Q: What does M06-HF give for aluminium tetraoxycarbide in Cmc21, no. 36 (+2% biaxial strain in the (001) plane, other dimensions held)?
A: The computed bandgap is 10.06 eV.

Q: What does hybrid DFT (HSE06) give for lanthanum monoantimonide in P63/mmc, no. 194 (remark: doubtful: it includes the strain energy of another functional's geometry)?
A: The formation enthalpy is -1.26 eV/atom.
Experiment gives LaSb (Fm-3m) a formation enthalpy of -261.1 kJ/mol (300 K, direct-reaction isoperibol calorimetry).

Q: What does SevenNet-l3i5 (machine-learned potential) give for TiZnGa2 in P4/mmm?
A: The volume is 15.4 Å³/atom.

Q: What does DFT (PBEsol) give for RuFeP4 in P2/m?
A: The formation enthalpy is -0.67 eV/atom.

Q: What does AM05 give for HgLiPS4 in I-4, no. 82?
A: The volume is 23.7 Å³/atom.

Task: estimate the DFT (r2SCAN) result for CuPt5 in P-62m, no. 189.
Answer: volume 14.9 Å³/atom

Q: What does DFT (PBEsol) give for cobalt monogermanide in P63/mmc, no. 194 (started as P63/mmc)?
A: The electronic DOS in a window of about ±0.2 eV centered on the Fermi energy is 0.557 states/eV per atom, the average electron speed at the Fermi level is 4.939 10⁵ m/s, the G_Hill is 56.21 GPa, the Young's modulus (Voigt–Reuss–Hill average) is 152.4 GPa, the relative total energy (C2/m phase taken as zero) is 66.32 meV/atom and the Poisson's ratio from the Hill-averaged bulk and shear moduli is 0.356.

Task: estimate the DFT (r2SCAN) result for Al7Sb5As2 in R3m, no. 160 (-1% biaxial strain in the (0001) plane).
Answer: cell length a 4.229 angstrom, c lattice constant 73.69 angstrom, crystallographic density Dx 4.135 g cm⁻³, mean NN distance 2.575 angstrom, shortest center-to-vertex distance in the Sb coordination polyhedron 2.626 angstrom and largest Sb–ligand distance in the first coordination shell 2.670 angstrom

Task: estimate the DFT (PBEsol) result for orthorhombic tridymite (silicon(IV) oxide) in C2221, no. 20 (+3.6% shear strain between [001] and [100]).
Answer: me* 0.55 m0
When SiO2 (amorphous) is measured, the electron mass is 0.5 m_e (film, tunnelling effective mass, thermally grown thin oxide, Fowler-Nordheim tunnelling).

Task: estimate the hybrid DFT (HSE06) result for delafossite CuScO2 in R-3m, no. 166 (+1.5% biaxial strain in the (0001) plane).
Answer: cell length a 3.278 angstrom, c lattice constant 16.98 angstrom, crystallographic density Dx 4.432 g cm⁻³, mean NN distance 1.911 angstrom, shortest center-to-vertex distance in the Sc coordination polyhedron 2.138 angstrom and largest Sc–ligand distance in the first coordination shell 2.138 angstrom
Experimentally, unstrained CuScO2 (3-layer polytype, R-3m) has a = 3.223, c = 17.071 Å (powder X-ray diffraction).

Task: estimate the DFT (PBEsol) result for Co4RuMo in F-43m, no. 216.
Answer: cell length a 6.526 angstrom and average of the 16 shortest interatomic distances from the Mo site 2.736 angstrom

Q: What does DFT (r2SCAN) give for Cu2MgSiS4 in I-42m, no. 121?
A: The me* is 0.27 m0.